How well do first-principles methods describe Na2C2 (Immm)?

Volume: lab: 18.05 Å³/atom (diffraction) | calculated: r²SCAN 17.59 Å³/atom; PET-MAD-S 1.6 (machine-learned potential) 17.86 Å³/atom; LDA 16.43 Å³/atom; WC 17.56 Å³/atom; MS1 17.55 Å³/atom; HSE 17.78 Å³/atom; BEEF-vdW 18.11 Å³/atom; GGA-PBEsol 17.49 Å³/atom; GGA-PBE 18.08 Å³/atom; MACE-MPA-0+D3(BJ) (machine-learned potential) 17.2 Å³/atom; SevenNet-0 (machine-learned potential) 18.05 Å³/atom; PET-OMat-S (machine-learned potential) 18.12 Å³/atom; MACE-MPA-0 (machine-learned potential) 17.73 Å³/atom; LAK 17.25 Å³/atom